- B2 nickel monoaluminide: DFT (LDA) elastic stiffness coefficient c44 133.3 GPa, Poisson's ratio (Hill) 0.305, aggregate compressional wave velocity VP 6.904 km/s, speed of sound (shear waves, polycrystal) 3.656 km/s, elastic-constant Debye temperature TD 540.4 K [measured: C44 116.8 GPa (single crystal), Poisson's ratio 0.313 (polycrystal, 295 K)]
- rhombohedral HfAl2PbO6 [R32, rhombohedral]: DFT-r2SCAN volume 10.4 Å3/atom
- cubic perovskite GaBiO3: DFT-r2SCAN CBM effective mass 0.22 m₀
- FeNbO4 [Cmmm], spins ferromagnetic: DFT (LDA) volume 10.7 Å3/atom [measured: FeNbO4 (P2/c): volume 10.82 Å³/atom (diffraction)]
- wurtzite manganese mononitride: DFT-PBE density of states within about 0.2 eV of the Fermi energy 0.871 states/eV per atom, Fermi-surface average of vF 2.647 10⁵ m/s, spin polarization near EF -28.73 %, largest local magnetic moment (spin contribution) 1.476 μB [measured: MnN (theta-MnN, tetragonally distorted NaCl type, I4/mmm): ordered moment 3.3 μB (for Mn, 300 K, neutron powder diffraction)]
- tetragonal NiCoMn2 [P4/mmm, tetragonal]: DFT-PBEsol calculated density 8.195 g/cm^3, mean NN distance 2.458 Å, lattice parameter a 2.856 Å, length of lattice vector c 5.652 Å, average distance from the Mn site to its 14 nearest neighbors 2.628 Å
- cubic NiFe [Pm-3m, cubic]: DFT-PBE E_f 0.07 eV per atom
- orthorhombic NiNa2O2 [Immm, orthorhombic]: DFT-PBEsol calculated lowest direct bandgap 0.878 eV
- Sn3GeO8 [Immm], +0.5% biaxial strain in the (100) plane: vdW-DF-C09 CBM effective mass 0.17 m₀
- SrGe2SiS5 [Cm]: DFT-PBE E_f -0.61 eV per atom
- monoclinic Y2La4O9 [C2/m, monoclinic], biaxially strained by -1.5% in the (001) plane: DFT-r2SCAN longest La bond length in the first coordination shell 2.829 Å, ε⊥ (normal to the (001) plane) 0.807 %
- trigonal Nb4Cr2C3 [P-3m1, trigonal], in the unit cell of Ta2Nb4C3: PW91 calculated band gap 0.00 eV